Computed values

Q: What does HISS give for the (100) surface of SrCuPtGe2 (space group I-4m2) (12.9 Å film)?
A: The calculated band gap E$_g$ is 0.00 eV.

Q: What does HSE06 give for the (010) surface plane of monoclinic HgGa$_2$Se$_2$ (space group C2/m, no. 12) (3.7 Å thick)?
A: The calculated band gap E$_g$ is 1.79 eV.

Q: What does HSE06 give for cubic CaCu$_3$Si$_4$O$_{12}$ (space group Im$\bar{3}$, no. 204)?
A: The calculated band gap E$_g$ is 4.18 eV.

Q: What does r2SCAN give for a (100) film of CaAuZn3 (about 8 Å thick)?
A: The calculated band gap E$_g$ is 0.00 eV.

Task: estimate the HISS result for the (11$\bar{2}$0) surface plane of trigonal HfTi$_2$SiC$_4$ (space group P3m1, no. 156) (6.7 Å thick).
Answer: calculated band gap E$_g$ 1.82 eV

Q: What does HISS give for the (110) surface plane of tetragonal Ti$_2$MoSb (space group P4/mmm, no. 123) (7.2 Å thick)?
A: The calculated band gap E$_g$ is 0.00 eV.

Q: What does HISS give for a (110) film of Pd8Te (about 12 Å thick)?
A: The calculated band gap E$_g$ is 0.00 eV.

Task: estimate the HSEsol result for a two-dimensional structure of monoclinic Bi$_2$Sb$_4$SeTe$_8$ (space group Cm, no. 8) (2L).
Answer: calculated band gap E$_g$ 0.79 eV

Q: What does HSE06 give for the (010) surface of Ca3Pd2Sn3 (space group C2/m) (11.5 Å film)?
A: The calculated band gap E$_g$ is 0.00 eV.

Task: estimate the HSE12 result for the (010) surface plane of monoclinic Ca$_2$CrNbO$_6$ (space group P2$_1$/c, no. 14) (5.5 Å thick) (remark: not the ground state).
Answer: calculated band gap E$_g$ 3.99 eV

Q: What does LDA give for Sc2NiAl (space group P4/mmm)?
A: The calculated band gap E$_g$ is 0.00 eV.

Experimentally, bulk CdZnSe2 (alloy, F-43m) has a band gap of 2.1 eV (experimental value quoted from Adachi's 2009 compilation).
Q: What does PBEsol give for the (100) surface plane of orthorhombic CdZnSe$_2$ (space group Pmn2$_1$, no. 31) (6.2 Å thick)?
A: The calculated band gap E$_g$ is 1.96 eV.

Q: What does PBEsol give for the (100) surface plane of orthorhombic CoPd$_5$ (space group Cmmm, no. 65) (3.8 Å thick)?
A: The calculated band gap E$_g$ is 0.00 eV.

Q: What does r2SCAN give for the (100) surface plane of orthorhombic KGeNO (space group Pca2$_1$, no. 29) (5.7 Å thick)?
A: The calculated band gap E$_g$ is 2.63 eV.

Task: estimate the PBEsol result for the (010) surface of Mg2CdS3 (space group Fdd2) (12.1 Å film).
Answer: calculated band gap E$_g$ 2.62 eV

Q: What does r2SCAN0 give for Hg₆TeSSe₄ (space group Cm, no. 8)?
A: The calculated band gap E$_g$ is 0.51 eV.

Q: What does HISS give for the (110) surface plane of tetragonal Sr$_3$BeN$_2$O (space group P4/mmm, no. 123) (10.6 Å thick)?
A: The calculated band gap E$_g$ is 2.15 eV.

Q: What does r2SCAN give for the (10$\bar{1}$0) surface plane of rhombohedral Mg$_2$LaAu$_4$Zn (space group R$\bar{3}$m, no. 166) (3.9 Å thick)?
A: The calculated band gap E$_g$ is 0.00 eV.

Task: estimate the HSE06 result for the (110) surface plane of tetragonal NbV$_5$W$_4$ (space group P4/mmm, no. 123) (4.3 Å thick).
Answer: calculated band gap E$_g$ 0.00 eV

Task: estimate the HISS result for the (001) surface plane of tetragonal YRh$_4$Ge$_2$ (space group P4$_2$/mnm, no. 136) (3.8 Å thick).
Answer: calculated band gap E$_g$ 0.00 eV

Q: What does r2SCAN give for the (100) surface plane of orthorhombic PdAu$_2$Al$_6$ (space group Immm, no. 71) (6.3 Å thick)?
A: The calculated band gap E$_g$ is 0.00 eV.

Task: estimate the BLYP result for a (110)-oriented slab of VIrCuGa (ca. 10 Å thick).
Answer: calculated band gap E$_g$ 0.00 eV

Q: What does HSE06 give for BaSrNiO4 (space group Cmcm)?
A: The calculated band gap E$_g$ is 0.00 eV.

Task: estimate the r2SCAN result for the (100) surface plane of tetragonal La$_6$ZnIn (space group I4/mmm, no. 139) (13.2 Å thick).
Answer: calculated band gap E$_g$ 0.00 eV